Calculated properties

Mo3Ir (Pm-3n) (on the lattice of Nb3Ir) was studied in DFT-LDA, where its calculated VBM–CBM gap equals 0.00 eV. In the lab, unstrained Mo3Ir (Pm-3n) shows a band gap of 0 eV (a metal, no gap).
LiBaAs (P-6m2) was studied in hybrid DFT (HSE06), where its calculated VBM–CBM gap equals 1.22 eV.
Pt (Fm-3m) (+3% biaxial strain in the (001) plane, other dimensions held) was studied in GFN1-xTB (tight binding), where its energy relative to the unstrained structure equals 37.52 meV per atom and its mean in-plane stress (negative in compression) equals 9.881 GPa.
Within DFT (PBEsol), CaC2-I (I4/mmm) (+0.5% uniaxial strain along [110]) is found to have an energy relative to the unstrained structure of 0.102 meV per atom and a uniaxial normal stress (compression negative) of 0.526 GPa.
Within DFT (PBEsol), GaBAs2 (P-4m2) (+2% biaxial strain in the (001) plane, other dimensions held) is found to have a calculated VBM–CBM gap of 0.48 eV.
Within DFT (PBEsol), 2H-silicon carbide (-0.8% biaxial strain parallel to (0001)) is found to have a lattice parameter along the a axis of 3.053 angstrom, a lattice constant c of 5.059 angstrom, a density of 3.261 g cm⁻³, a mean nearest-neighbor separation of 1.873 angstrom, a d_min(C–first shell) of 1.873 angstrom and a longest center-to-vertex distance in the C coordination polyhedron of 1.895 angstrom. In experiments on unstrained SiC (2H wurtzite, P63mc), the density is 3.2 g/cm³ (single crystal, X-ray density, X-ray diffraction). In experiments on unstrained SiC (2H, P63mc), a = 3.08 Å (approximate value).
AlB2-type magnesium diboride (P6/mmm) (at 5 gigapascals) was studied in DFT (PBEsol), where its mean atomic volume equals 9.2 Å3/atom. Measurements on MgB2 (P6/mmm) at ambient pressure find a volume of 9.68 Å³/atom (diffraction).
MoSi2-type Ti2Pd (+0.75% biaxial strain parallel to (001)) was studied in DFT (PBEsol), where its ρ(300 K) equals 15.2 uOhm cm.